DFT results

Task: estimate the DFT-PBE result for Ga4NAs3 [Cmmm].
Answer: density 6.176 g/cm³, mean distance to the nearest neighbour 2.402 Å, lattice constant a 7.341 Å, lattice constant b 10.45 Å, lattice constant c 3.629 Å and mean distance from the Ga site to its 6 nearest neighbours 2.608 Å

Q: What does DFT-PBEsol give for CoPtAl [#216]?
A: The density is 9.831 g/cm³, the mean distance to the nearest neighbour is 2.489 Å, the lattice constant a is 5.747 Å and the mean distance from the Pt site to its 8 nearest neighbours is 2.489 Å.

Q: What does DFT-PBE give for Ga3AlSb3As [Amm2]?
A: The density is 4.943 g/cm³, the mean distance to the nearest neighbour is 2.597 Å, the lattice constant a is 4.312 Å, the lattice constant b is 8.640 Å, the lattice constant c is 12.20 Å and the mean distance from the Sb site to its 4 nearest neighbours is 2.672 Å.

Q: What does DFT-PBE give for YSc2AlN4 [Cccm]?
A: The density is 4.616 g/cm³, the mean distance to the nearest neighbour is 2.206 Å, the lattice constant a is 6.469 Å, the lattice constant b is 9.002 Å and the lattice constant c is 6.469 Å.

Task: estimate the rVV10 result for MgGe2SiO5 [P3m1].
Answer: density 3.804 g/cm³, mean distance to the nearest neighbour 1.936 Å, lattice constant a 3.014 Å, lattice constant c 15.40 Å and mean distance from the Si site to its 6 nearest neighbours 1.930 Å

Q: What does PBE+D3(BJ) give for Zr2S3Se [#160]?
A: The density is 4.441 g/cm³, the mean distance to the nearest neighbour is 2.596 Å, the lattice constant a is 3.567 Å, the lattice constant c is 36.42 Å and the mean distance from the Zr site to its 6 nearest neighbours is 2.609 Å.

Q: What does DFT-PBEsol give for Ta2TiVB4 [#10]?
A: The density is 9.360 g/cm³, the mean distance to the nearest neighbour is 2.209 Å, the lattice constant a is 5.444 Å, the lattice constant b is 3.173 Å, the lattice constant c is 5.494 Å and the β of the conventional cell is 109.6 °.

Q: What does DFT-PBE give for Co2RuPtCu4 [P4mm]?
A: The density is 11.10 g/cm³, the mean distance to the nearest neighbour is 2.538 Å, the lattice constant a is 2.654 Å, the lattice constant c is 14.20 Å and the mean distance from the Ru site to its 12 nearest neighbours is 2.605 Å.

In experiments on WS2 (P63/mmc), the density is 7.51 g/cm³ and a = 3.158, c = 12.34 Å (single crystal, X-ray diffraction).
Task: estimate the rVV10 result for 2H-WS2.
Answer: density 7.376 g/cm³, mean distance to the nearest neighbour 2.440 Å, lattice constant a 3.214 Å, lattice constant c 12.48 Å and mean distance from the S site to its 3 nearest neighbours 2.440 Å

Task: estimate the DFT-PBE result for Mn3Fe2O5 [#166].
Answer: density 5.636 g/cm³, mean distance to the nearest neighbour 2.181 Å, lattice constant a 3.096 Å, lattice constant c 37.97 Å and mean distance from the Fe site to its 6 nearest neighbours 2.177 Å

Task: estimate the rev-vdW-DF2 result for Sn2SbNbO6 [#25].
Answer: density 5.702 g/cm³, mean distance to the nearest neighbour 2.040 Å, lattice constant a 3.901 Å, lattice constant b 7.982 Å, lattice constant c 5.125 Å and mean distance from the Sn site to its 6 nearest neighbours 2.546 Å

Q: What does DFT-PBE give for Sn5Ge3Pb2 [#8]?
A: The density is 6.038 g/cm³, the mean distance to the nearest neighbour is 2.696 Å, the lattice constant a is 15.11 Å, the lattice constant b is 4.560 Å, the lattice constant c is 11.21 Å and the β of the conventional cell is 119.2 °.

Task: estimate the DFT-PBEsol result for HfSi5Ge6 [#115].
Answer: density 4.649 g/cm³, mean distance to the nearest neighbour 2.424 Å, lattice constant a 3.939 Å, lattice constant c 17.37 Å and mean distance from the Hf site to its 4 nearest neighbours 2.634 Å

Task: estimate the r2SCAN+D3(BJ) result for GeSiP2Cl2 [#25].
Answer: density 2.740 g/cm³, mean distance to the nearest neighbour 2.250 Å, lattice constant a 3.520 Å, lattice constant b 3.566 Å, lattice constant c 11.28 Å and mean distance from the P site to its 2 nearest neighbours 2.181 Å

Q: What does DFT (r2SCAN) give for InGa2AlSb4 [#8]?
A: The density is 5.215 g/cm³, the mean distance to the nearest neighbour is 2.683 Å, the lattice constant a is 16.42 Å, the lattice constant b is 4.409 Å, the lattice constant c is 7.625 Å and the β of the conventional cell is 117.6 °.

Q: What does DFT-PBE give for Pd3La3TlGa2 [#174]?
A: The density is 8.502 g/cm³, the mean distance to the nearest neighbour is 2.914 Å, the lattice constant a is 7.483 Å, the lattice constant c is 4.349 Å and the mean distance from the Pd site to its 12 nearest neighbours is 3.180 Å.

Task: estimate the DFT-PBEsol result for Ta2WC3 [#164].
Answer: density 15.02 g/cm³, mean distance to the nearest neighbour 2.200 Å, lattice constant a 3.119 Å, lattice constant c 7.635 Å and mean distance from the W site to its 6 nearest neighbours 2.185 Å

Q: What does DFT-PBE give for AlGaN2 [#160]?
A: The density is 4.622 g/cm³, the mean distance to the nearest neighbour is 1.918 Å, the lattice constant a is 3.164 Å, the lattice constant c is 15.50 Å and the mean distance from the Al site to its 4 nearest neighbours is 1.916 Å.

When Sn (Fd-3m) is measured, the density is 5.8 g/cm³ (gray tin, diamond type) and a = 6.47 Å (α).
Task: estimate the DFT-PBEsol result for gray tin (Sn).
Answer: density 5.664 g/cm³, mean distance to the nearest neighbour 2.828 Å, lattice constant a 6.530 Å and mean distance from the Sn site to its 4 nearest neighbours 2.828 Å

Q: What does DFT-PBEsol give for CdZnO2 [Cm]?
A: The density is 6.247 g/cm³, the mean distance to the nearest neighbour is 2.018 Å, the lattice constant a is 5.854 Å, the lattice constant b is 3.380 Å, the lattice constant c is 5.635 Å and the β of the conventional cell is 90.01 °.

Q: What does DFT (r2SCAN) give for Cs2KAsI6 [#225]?
A: The density is 3.991 g/cm³, the mean distance to the nearest neighbour is 3.213 Å, the lattice constant a is 12.38 Å and the mean distance from the As site to its 6 nearest neighbours is 2.862 Å.

Q: What does DFT-PBEsol give for CsBaInP2 [#115]?
A: The density is 3.657 g/cm³, the mean distance to the nearest neighbour is 3.064 Å, the lattice constant a is 5.038 Å, the lattice constant c is 7.998 Å and the mean distance from the Cs site to its 6 nearest neighbours is 3.682 Å.

Q: What does PBE+D3(BJ) give for Al2TeSe [#160]?
A: The density is 3.950 g/cm³, the mean distance to the nearest neighbour is 2.549 Å, the lattice constant a is 3.901 Å and the mean distance from the Al site to its 4 nearest neighbours is 2.565 Å.

Task: estimate the DFT-PBEsol result for G-phase Zr6Co7Al16 (uniaxial strain ∥ [001]: +1%).
Answer: density 5.434 g/cm³, mean distance to the nearest neighbour 2.513 Å, shortest distance from Zr to its first shell of neighbours 2.803 Å, longest distance from Zr to its first shell of neighbours 3.324 Å and mean transverse strain -0.489 %

In the lab, MnB2 (P6/mmm) shows a density of 5.37 g/cm³ (X-ray density) and a = 3.005, c = 3.038 Å (diffraction).
Task: estimate the DFT-PBEsol result for MnB2 [#191] (remark: not the ground state).
Answer: density 5.779 g/cm³, mean distance to the nearest neighbour 1.890 Å, lattice constant a 2.970 Å, lattice constant c 2.879 Å and mean distance from the Mn site to its 12 nearest neighbours 2.239 Å

Q: What does DFT-PBE give for KMgLaMoO6 [#216]?
A: The density is 5.220 g/cm³, the mean distance to the nearest neighbour is 2.112 Å, the lattice constant a is 7.946 Å and the mean distance from the Mo site to its 6 nearest neighbours is 1.922 Å.

Task: estimate the DFT-PBEsol result for Hf2Zr4CO5 [#156].
Answer: density 9.552 g/cm³, mean distance to the nearest neighbour 2.246 Å, lattice constant a 3.227 Å, lattice constant c 15.69 Å and mean distance from the O site to its 6 nearest neighbours 2.284 Å

Task: estimate the DFT-PBEsol result for Mn3Ni2Si [#227] (biaxially strained by +0.5% in the (001) plane).
Answer: density 7.051 g/cm³, mean distance to the nearest neighbour 2.374 Å, shortest distance from Si to its first shell of neighbours 2.294 Å, longest distance from Si to its first shell of neighbours 2.304 Å and strain normal to the (001) plane -0.361 %

When Fe (bcc, Im-3m) is measured, the density is 7.9 g/cm³ (298 K).
Q: What does DFT (LDA) give for Fe [#229] (AFM, alternating (110) planes) (remark: doubtful: the cells may differ in a second way, such as a distortion that only some of them made, so their differences needn't come from the stated change)?
A: The density is 9.637 g/cm³ and the mean distance to the nearest neighbour is 2.387 Å.

Measurements on NiO (Fm-3m) find a density of 6.79 g/cm³ (298 K) and a = 4.18 Å (NaCl type, phase in directionally solidified NiO-Gd2O3 eutectic, X-ray diffraction).
Task: estimate the DFT (r2SCAN) result for rock-salt NiO (remark: not the ground state).
Answer: density 6.749 g/cm³, mean distance to the nearest neighbour 2.095 Å, lattice constant a 4.189 Å and mean distance from the Ni site to its 6 nearest neighbours 2.095 Å

Q: What does DFT-PBEsol give for GeZrO4 [#123]?
A: The density is 6.238 g/cm³, the mean distance to the nearest neighbour is 2.123 Å, the lattice constant a is 3.496 Å, the lattice constant c is 4.962 Å and the mean distance from the Ge site to its 8 nearest neighbours is 2.113 Å.

Task: estimate the DFT-PBEsol result for CsRbBa2Cl6 [#123].
Answer: density 2.817 g/cm³, mean distance to the nearest neighbour 3.206 Å, lattice constant a 5.925 Å, lattice constant c 11.85 Å and mean distance from the Ba site to its 6 nearest neighbours 2.963 Å